Calculated properties

| Crystal | Symmetry | System | Functional | Remark | Theoretical band-gap energy [eV] | observed |
|---|---|---|---|---|---|---|
| solid hydrogen peroxide (HO) | - | - | r2SCAN+D3(BJ) | - | 5.45 | - |
| BaIrGe | No. 129 | (001) in-plane biaxial strain of +3% | HSE06 hybrid DFT | doubtful: it relaxed to a cell whose proportions differ from the given one's by over 8% | 0.00 | - |
| In₄Co | No. 139 | - | HSE06 hybrid DFT | - | 0.00 | - |
| ScIn₃AlN₅ | No. 160 | [11̄00] axis strained by +3%, remaining dimensions unchanged | HSE06 hybrid DFT | - | 1.34 | - |
| tetragonal LaSeF | - | - | DFT-LDA | - | 0.98 | band gap = 2.3 eV (powder, diffuse reflectance) |
| Ti₃MoIr₂ | No. 65 | - | HISS | - | 0.00 | - |
| PtGe₂ | No. 58 | (001) in-plane biaxial strain of +2% | HSE06 hybrid DFT | - | 0.00 | unstrained PtGe2 (Pnnm): band gap = 0 eV (metallic, no gap) |
| Ba₂AgAuSb₂ | No. 7 | +0.5% axial strain in the [100] direction | WC | - | 0.00 | - |
| BaMgAl | No. 139 | +2% axial strain in the [110] direction | AM05 | - | 0.00 | - |
| La₂Ba₂S₃OCl₂ | No. 6 | - | DFT (PBEsol) | - | 2.37 | - |
| CaZn₂Si₂ | No. 194 | - | HISS | - | 0.00 | - |
| CaS | P63/mmc | -0.5% uniaxial strain along [11-20] | HSE06 hybrid DFT | - | 3.63 | unstrained CaS (cubic, Fm-3m): band gap = 4.52 eV (single crystal, indirect, optical absorption) |